DFT results

α-hexacelsian (BaAl₂Si₂O₈) by rigid-ion Morse (force field) => volume 14 Å³ per atom; vs measured: BaAl2Si2O8 (P21/c): volume = 14.35 Å³/atom (diffraction)
LuYCu6 in R-3m by MACE-MPA-0 (machine-learned potential) => elastic constant C44 29.26 GPa, Poisson's ratio (Hill average) 0.339, longitudinal speed of sound in a polycrystal 3.857 km/s, transverse speed of sound in a polycrystal 1.902 km/s, elastic Debye temperature 247.4 K
hexagonal TiB₂, at 12 GPa by PW91 => density of states within about 0.2 eV of the Fermi level 0.121 states/eV per atom
AsSbSe₃, two-dimensional crystal by DFT (PBEsol) (remark: doubtful) => electron affinity 4.7 eV
Al₂NP in P4̄m2 by DFT (PBE) => static dielectric constant 12
ThCr2Si2-type BaCo₂As₂ by PET-OMat-S (machine-learned potential) => volume 20 Å³ per atom
WTa₃O₈ in Pmmm, [100] axis strained uniaxially by -0.8% by DFT (PBE) => lattice constant a 2.823 Å, lattice constant b 7.078 Å, lattice constant c 7.092 Å, density 10.02 g/cm³, mean distance to the nearest neighbour 2.021 Å, shortest distance from Ta to its first shell of neighbours 2.017 Å
TaWN₂ in P3m1 by SevenNet-0 (machine-learned potential) => volume 13 Å³ per atom
Zn₄ZrN₂As₂ in P4/mmm by DFT (PBEsol) (remark: doubtful: the cell is unstable against strain in DFT) => elastic constant C11 133.8 GPa, elastic constant C12 161.6 GPa, elastic constant C13 91.59 GPa, elastic constant C33 142.0 GPa, elastic constant C44 49.27 GPa
Ni2CuSn in Amm2, +2.25% shear strain between [010] and [001] by DFT (r2SCAN) => density of states within about 0.2 eV of the Fermi level 0.575 states/eV per atom, energy relative to the unstrained cell 1.073 meV/atom, shear stress 1.226 GPa
SnGeS₄ in I4̄, [100] axis strained uniaxially by +2.4% by DFT (PBEsol) => electron effective mass 0.35 electron masses
Co₂PtNiSi₄ in Pm by DFT (PBE) => volume 13 Å³ per atom